Calculated properties

vdW-DF-C09 gives WO3 (space group P-421m) (-1.5% biaxial strain in the (100) plane) an average volume per atom of 13.4 Å3/atom. Experimentally, unstrained WO3 (P21/c) has a volume of 13.22 Å³/atom (diffraction).
r²SCAN predicts that Zn$_4$SnSe$_5$ (space group I4/mmm) has an average volume per atom of 20.5 Å3/atom.
GGA-PBEsol gives MgAu$_2$SnSSe$_3$ (space group Cm) (remark: without LO-TO splitting) a highest Γ-point phonon frequency of 331 1/cm.
GGA-PBEsol gives zinc-blende GaN (space group F-43m) (-1% biaxial strain in the (110) plane) a computed band gap of 1.78 eV. In the lab, unstrained GaN (β, F-43m) shows a band gap of 3.23 eV (300 K, direct).
r²SCAN gives Mg2NBr (space group R-3m) a CBM effective mass of 0.22 m_0.
HSE predicts that Zr$_5$Sn (space group Cmmm) (remark: doubtful: the average over energy may be far from the value at the Fermi level itself, and can even change the other way) has a D(E) averaged from about 0.2 eV below to about 0.2 eV above E$_F$ of 0.735 states/eV per atom.
r²SCAN predicts that MgTi$_2$CSn (space group P4/mmm) has an average volume per atom of 15.6 Å3/atom.
TASK gives RbCa2O6I (space group R-3) (remark: doubtful) a direction-averaged hole mass m$_h$ (harmonic mean) of 4.593 m_0.
GGA-PBEsol gives LiCuGa$_2$Se$_4$ (space group I$\bar{4}$) (+1.5% [110] uniaxial strain) (remark: doubtful) an average high-frequency dielectric constant of 8.439 and a mean long-wavelength refractive index of 2.905.
PET-OMat-S (machine-learned potential) predicts that Pb4Sn2SeSTe4 (space group Cm) has a bulk elastic modulus of 26 GPa.
r²SCAN predicts that In2CuAu (space group Amm2) (remark: without LO-TO splitting) has a highest Γ-point phonon frequency of 141 1/cm.
HSE gives Sr$_3$ZnIn$_2$ (space group P4/mmm) a D(E) averaged from about 0.2 eV below to about 0.2 eV above E$_F$ of 0.495 states/eV per atom.
r²SCAN gives WRhCu$_4$ (space group F$\bar{4}$3m) a D(E) averaged from about 0.2 eV below to about 0.2 eV above E$_F$ of 0.599 states/eV per atom, an unscreened plasma energy averaged over polarisation directions of 3.692 eV and a ⟨ρλ⟩ (orientational average) of 11.62 10⁻¹⁶ Ω m².
r²SCAN gives KNaAu$_2$Te$_2$ (space group P$\bar{3}$m1) (constrained to the KNaAg$_2$Te$_2$ lattice) a mean NN distance of 3.000 Å and a ⟨d$_{NN}$⟩ (Au site, 3-fold coordination) of 2.761 Å.
PBEsol+DMFT gives V3PtS3Se5 (space group P3m1) (on the lattice of Sn3PtS3Se5) a computed band gap of 0.00 eV.
r2SCAN+rVV10 gives Ta2GaC MAX phase (space group P63/mmc) (+2.4% biaxial strain in the (0001) plane) an average volume per atom of 14.4 Å3/atom.